Simulation summary

- Nb₂WVO₈ in Cmm2, #35, -1.5% biaxial strain in the (001) plane: DFT (r2SCAN) average volume per atom 11.1 Å^3/atom
- AlAg in R3̄m, #166: PET-OMat-S (machine-learned potential) average volume per atom 16.9 Å^3/atom
- TiTaCo₃Al₃ in Pmm2, #25: EAM (force field) (remark: doubtful: it relaxed to a cell whose proportions differ from the given one's by over 8%) average volume per atom 14.5 Å^3/atom
- TaVO₅ in I4mm, #107, at 4 GPa: DFT (PBEsol) average volume per atom 16.6 Å^3/atom; vs experiment: TaVO5 (Pnma) at ambient pressure: volume 16.19 Å³/atom (diffraction)
- ordered Si₀.₅Ge₂.₅C in P3m1, #156: DFT-LDA average volume per atom 17.7 Å^3/atom
- PtPdSe2S2 in P21/c, -0.8% biaxial strain in the (001) plane: PET-MAD-S 1.6 (machine-learned potential) average volume per atom 22.2 Å^3/atom
- MnFe₂Ni₉ in P4/mmm, #123, +1.6% biaxial strain in the (001) plane: PET-OMat-S (machine-learned potential) average volume per atom 11.3 Å^3/atom
- wurtzite ZnS in P63mc, -1% biaxial strain in the (0001) plane: Stillinger-Weber (force field) average volume per atom 19.6 Å^3/atom; vs experiment: unstrained ZnS (P63mc): volume 19.81 Å³/atom (diffraction)